Lattice constant a: calculated and measured

### ErPd3S4 (Pm-3n)
| source | value | notes |
|---|---|---|
| expt. | 6.624 Å | powder |
| PBEsol | 6.583 Å | calculated |

### PuOs2 (Fd-3m)
| source | value | notes |
|---|---|---|
| expt. | 7.53 Å | diffraction |
| PBEsol | 7.47 Å | calculated |

### 2H-LaBr2 (P63/mmc)
| source | value | notes |
|---|---|---|
| expt. | 4.099 Å | - |
| PBE+D3(BJ) | 4.075 Å | calculated |

### Mn2As (P-62m)
| source | value | notes |
|---|---|---|
| expt. | 6.363 Å | Fe2P type |
| PBE | 6.375 Å | calculated |

### IrGa3 (P42/mnm)
| source | value | notes |
|---|---|---|
| expt. | 6.462 Å | powder XRD |
| expt. | 6.465 Å | powder XRD |
| PBEsol | 6.509 Å | calculated |

### TiAg (P4/nmm)
| source | value | notes |
|---|---|---|
| expt. | 4.11 Å | tP4 |
| expt. | 2.903 Å | - |
| LDA | 2.841 Å | calculated |
| PBEsol | 3.227 Å | calculated |

### KCdCO3F (P-6c2)
| source | value | notes |
|---|---|---|
| expt. | 5.135 Å | - |
| r2SCAN | 5.124 Å | calculated |

### C14 ScOs2
| source | value | notes |
|---|---|---|
| expt. | 5.179 Å | C14 |
| expt. | 5.179 Å | hexagonal Laves C14, MgZn2-type, 300 K, powder XRD |
| expt. | 5.188 Å | MgZn2 type (C14) |
| HSE06 | 5.142 Å | calculated |
| r2SCAN+D4 | 5.175 Å | calculated |
| PBE | 5.213 Å | calculated |
| HSE06+D3 | 5.091 Å | calculated |
| PBEsol | 5.164 Å | calculated |
| PBE0 | 5.157 Å | calculated |
| r2SCAN0 | 5.161 Å | calculated |
| r2SCAN | 5.17 Å | calculated |

### low cristobalite (SiO2)
| source | value | notes |
|---|---|---|
| expt. | 4.973 Å | α-cristobalite |
| expt. | 4.969 Å | α-cristobalite |
| HSE06 | 5.069 Å | calculated |
| r2SCAN | 4.99 Å | calculated |
| LDA | 4.945 Å | calculated |
| PBEsol | 5.046 Å | calculated |
| PBE | 5.084 Å | calculated |

### CePdAs (P63/mmc)
| source | value | notes |
|---|---|---|
| expt. | 4.376 Å | - |
| PBEsol | 4.3 Å | calculated |

### YHg3 (P63/mmc)
| source | value | notes |
|---|---|---|
| expt. | 6.528 Å | Ni3Sn type |
| r2SCAN | 6.618 Å | calculated |

### Mn2Co3Ge (P63/mmc)
| source | value | notes |
|---|---|---|
| expt. | 4.803 Å | λ1, MgZn2 type |
| PBEsol | 4.71 Å | calculated |

### C15 HfMo2
| source | value | notes |
|---|---|---|
| expt. | 7.56 Å | C15 Cu2Mg type |
| expt. | 7.555 Å | η, MgCu2 type |
| SCAN | 7.51 Å | calculated |
| r2SCAN+D3 | 7.519 Å | calculated |
| RPBE | 7.617 Å | calculated |
| HSE06 | 7.506 Å | calculated |
| PBE | 7.571 Å | calculated |
| LDA | 7.442 Å | calculated |
| optB86b-vdW | 7.523 Å | calculated |
| PBEsol | 7.493 Å | calculated |

### MnHgC4N4S4 (I-4)
| source | value | notes |
|---|---|---|
| expt. | 11.324 Å | X-ray diffraction |
| r2SCAN | 11.35 Å | calculated |

### Ti2O3 (R-3c)
| source | value | notes |
|---|---|---|
| expt. | 5.14 Å | corundum |
| LDA | 4.999 Å | calculated |

### tetragonal YBa2Cu3O6 (P4/mmm)
| source | value | notes |
|---|---|---|
| expt. | 3.86 Å | tetragonal (123), X-ray diffraction |
| PBE | 3.873 Å | calculated |
| r2SCAN | 3.848 Å | calculated |